Computed values

Calculations on rhombohedral ordered ZnS0.8Se0.2 (R3m, #160) with PET-OMat-S (machine-learned potential) yield a bulk modulus B0 of 67 GPa.
Calculations on tetragonal Bi2ScAlO6 (P4/mmm, #123) with MACE-MPA-0 (machine-learned potential) yield a bulk modulus B0 of 161 GPa.
Calculations on Ba2SrHf3O9 (P4/mmm) with r2SCAN meta-GGA yield a bulk modulus B0 of 172 GPa.
With PET-OMat-S (machine-learned potential), we obtain for tetragonal ordered Sc0.5In0.5N (P4/mmm, #123) a bulk modulus B0 of 177 GPa.
Calculations on B2 ScAg (Pm-3m) with DFT-LDA yield a bulk modulus B0 of 102 GPa.
Calculations on metallic silver with GFN1-xTB (tight binding) yield a bulk modulus B0 of 112 GPa. As measured, it has a bulk modulus of 100.7 GPa (fcc).
With EAM (force field), we obtain for tetragonal CuAl3 (P4/mmm, #123) a bulk modulus B0 of 95 GPa.
With MACE-MPA-0 (machine-learned potential), we obtain for Ag2LiScF6 (Fm-3m) (at 6 GPa) a bulk modulus B0 of 86 GPa.
With SevenNet-0 (machine-learned potential), we obtain for tetragonal Sr3MgO4 (P4/mmm, #123) a bulk modulus B0 of 85 GPa.
With PET-MAD-S 1.6 (machine-learned potential), we obtain for hexagonal ScIrSb (P-62m, #189) a bulk modulus B0 of 135 GPa.
Calculations on tetragonal tin monophosphide with DFT (PBEsol) yield a bulk modulus B0 of 68 GPa.
Calculations on trigonal Si3CGe2 (P3m1, #156) with DFT (PBE) yield a bulk modulus B0 of 87 GPa.
Calculations on cubic barium zirconium oxide with DFT-LDA yield a bulk modulus B0 of 175 GPa.
Calculations on HgS (P63mc) with DFT (PBE) yield a bulk modulus B0 of 50 GPa. In the lab, HgS (cinnabar, P3121) shows a bulk modulus of 19.4 GPa (diamond-anvil powder XRD).
Calculations on monoclinic In4GaAlN6 (Cm, #8) with PET-MAD-S 1.6 (machine-learned potential) yield a bulk modulus B0 of 156 GPa.
With SevenNet-l3i5 (machine-learned potential), we obtain for orthorhombic ZnHf2O5 (Cmcm, #63) a bulk modulus B0 of 150 GPa.
Calculations on Sr6N2PSb (P4/mmm) with DFT (PBEsol) yield a bulk modulus B0 of 52 GPa.
Calculations on Zn2SiGeSb4 (Pc) with MACE-MPA-0 (machine-learned potential) yield a bulk modulus B0 of 49 GPa.
Calculations on TeO2Se (P4/mmm) with PET-OMat-S (machine-learned potential) yield a bulk modulus B0 of 57 GPa.
With MACE-MPA-0 (machine-learned potential), we obtain for orthorhombic HfSnSi2O8 (Pmmm, #47) a bulk modulus B0 of 207 GPa.
With rigid-ion Morse (force field), we obtain for tetragonal rutile tin(IV) oxide a bulk modulus B0 of 214 GPa. In the lab, it shows a bulk modulus of 212.3 GPa (single crystal, 298 K, ultrasonic pulse superposition).
With PET-OMAD-S (machine-learned potential), we obtain for tetragonal ordered Ta0.5Nb0.5C (P4/mmm, #123) a bulk modulus B0 of 290 GPa.
With PET-OMat-S (machine-learned potential), we obtain for orthorhombic PtNi6CuAl8 (Pmmm, #47) a bulk modulus B0 of 155 GPa.
With PET-OMat-S (machine-learned potential), we obtain for trigonal Ca2PH (P3m1, #156) a bulk modulus B0 of 27 GPa.
Calculations on trigonal La2Au2GeSn (P3m1, #156) with PET-MAD-S 1.6 (machine-learned potential) yield a bulk modulus B0 of 67 GPa.
Calculations on InMo3 (Fm-3m) with DFT (PBEsol) yield a bulk modulus B0 of 222 GPa.
With PET-OMat-S (machine-learned potential), we obtain for AlLa (Pm-3m) a bulk modulus B0 of 50 GPa.
Calculations on tetragonal KPd2As2 (P4/mmm, #123) with DFT (PBE) yield a bulk modulus B0 of 41 GPa.
Calculations on GaAl5PAs5 (Cm) with GFN1-xTB (tight binding) yield a bulk modulus B0 of 66 GPa.
With DFT (PBEsol), we obtain for L12 Fe3Ni (Pm-3m) (remark: doubtful) a bulk modulus B0 of 158 GPa.
Calculations on InNi3 (Pmmm) with PET-OMat-S (machine-learned potential) yield a bulk modulus B0 of 151 GPa.
With MACE-MPA-0 (machine-learned potential), we obtain for cubic barium ferroniobate (Fm-3m, #225) a bulk modulus B0 of 145 GPa.